1. Mg2TiAu3 (P4/mmm), (101) surface, 9.1 Å film: DFT (r2SCAN) (remark: doubtful) spin polarisation near the Fermi level 27.29 %
2. hexagonal Gd2O2S (P-3m1), (10-11) surface, 8.9 Å film: HISS (remark: doubtful: it includes the strain energy of another functional's geometry) surface energy 1.80 J/m²
3. MgCd3S3Se (Pm), P substituting for S (site 3 of 3), 1 in 12: DFT (r2SCAN) lattice constant a 6.808 Å, lattice constant b 4.123 Å, lattice constant c 7.279 Å, mean distance from the doped site to its 4 nearest neighbours 2.507 Å, change in volume per atom 0.116 %
4. CdZn2O3 (P21), neutral O self-interstitial (O_i), vs. pure elements, 24 atoms/cell: hybrid DFT (HSE06) (remark: doubtful: it includes the strain energy of another functional's geometry) formation energy 1.83 eV
5. YRh2B2C (I4/mmm), (100) surface, 5.6 Å film: rev-vdW-DF2 theoretical band gap 0.00 eV
6. Ca2Ge3O8 (C2/m), (110)-oriented surface, 15.4 Å thick: DFT (r2SCAN) surface energy 0.98 J/m²
7. YSc2Al (P4mm): hybrid DFT (HSE06) theoretical band gap 0.00 eV
8. CaZn4Ge3 (P4/mmm), neutral Ca vacancy (V_Ca), 32-atom supercell: HSEsol density of states within about 0.4 eV of the Fermi level 0.178 states/eV per atom
9. SrMg2Pd (Cmcm), neutral H interstitial defect (H_i), 32-atom supercell: r²SCAN+D3(BJ)-ATM+SOC density of states within about 0.4 eV of the Fermi level 0.506 states/eV per atom
10. HfNi7As2 (I4/mmm), neutral Hf vacancy (V_Hf), 50-atom supercell: DFT (r2SCAN) mean outward shift of the defect site's first shell of neighbours -0.106 Å, largest shift of a host atom 0.118 Å
11. ZrCoSi (Pnma): PBEsol+DMFT largest lasting moment of a d shell in the paramagnet 0.156 μB, largest instantaneous moment of a d shell 1.414 μB, mass enhancement of the quasiparticles 1.211
12. chalcopyrite CdGeAs2 (I-42d), Re incorporated on the Ge sublattice (Re_Ge), substitution level 1/8: DFT (r2SCAN) theoretical gap between filled and empty levels 0.000 eV
13. HfCoSi (P4/nmm), (100)-oriented surface, 5.5 Å thick: DFT (PBEsol) work function 4.22 eV
14. chalcopyrite CuAlSe2, In incorporated on the Al sublattice (In_Al), substitution level 1/8: hybrid DFT (HSE06) substitution energy 0.96 eV
15. Pb7HgTe8 (Pmmm), Se incorporated on the Te sublattice (Se_Te) (site 1 of 5), substitution level 1/16: r²SCAN+rVV10 substitution energy -0.28 eV
16. layered perovskite Sr2RuO4 (I4/mmm), Rh incorporated on the Ru sublattice (Rh_Ru), substitution level 1/5: hybrid DFT (HSE06) density of states within about 0.4 eV of the Fermi level 0.078 states/eV per atom, spin polarisation near the Fermi level -97.11 %, net spin moment of the cell 9 μB, largest spin moment on one atom 1.358 μB
17. AlAsSe3 (C2/m), Te substituting for Se (next to 2 Al and 1 As), 1 in 18: r²SCAN+D3(BJ) (remark: doubtful) lattice constant a 17.11 Å
18. CsAuI4O12 (C2): r²SCAN+D3(BJ) theoretical widest gap near the Fermi level 2.593 eV, theoretical gap between filled and empty levels 2.593 eV [observed: band gap 2.6 eV]
19. AgF3 (Pnma), (100) surface, 8.6 Å film: DFT (PBEsol) work function 8.57 eV
20. Cu2AgTaSSe3 (Cm): DFT (r2SCAN) theoretical band gap 1.77 eV
21. Ba2YPd3Sb4 (C222): HISS density of states within about 0.4 eV of the Fermi level 0.297 states/eV per atom
22. Zr2Pd2Cu2GaAl (P-4m2), neutral Pd-on-Cu antisite, 32-atom cell: optPBE-vdW density of states within about 0.4 eV of the Fermi level 0.446 states/eV per atom
23. Sr2CdPAs (Cmc21): DFT (r2SCAN) mean electron effective mass 0.16 electron masses
24. PtSbAs (P21/c), (100)-oriented surface, 12.5 Å thick: hybrid DFT (HSE06) density of states within about 0.2 eV of the Fermi level 0.173 states/eV per atom
25. TaPd2Cu (P4/mmm), (110) surface, 10.0 Å film: r²SCAN+SOC surface energy 2.05 J/m²
26. ScInCrF6 (C2), (100)-oriented surface, 11.6 Å thick: DFT (r2SCAN) ionization potential 5.25 eV
27. NbO2 (P-1): optB88-vdW (remark: doubtful: it includes the strain energy of another functional's geometry) formation energy -2.77 eV per atom [observed: NbO2 (I41/a): formation enthalpy -812 kJ/mol (298 K)]
28. SnGe4Se4Te (Cm), neutral Te interstitial, 30-atom cell: DFT (PBEsol) largest shift of a host atom 1.289 Å
29. Li2MnBr4 (Cmmm), Pt incorporated on the Li sublattice (Pt_Li), substitution level 1/8: DFT (r2SCAN) substitution energy 5.10 eV
30. CaAuAs (P63mc), neutral Au vacancy (V_Au), vs. pure elements, 24 atoms/cell: SCAN+rVV10 (remark: doubtful) formation energy 0.93 eV
31. ZrMoO4 (I41/amd), (110) surface, 5.3 Å film: DFT (r2SCAN) largest spin moment on one atom 1.431 μB
32. SrZnO2 (Pnma): DFT (PBEsol) volume 13.5 Å³ per atom [observed: volume 13.90 Å³/atom (diffraction)]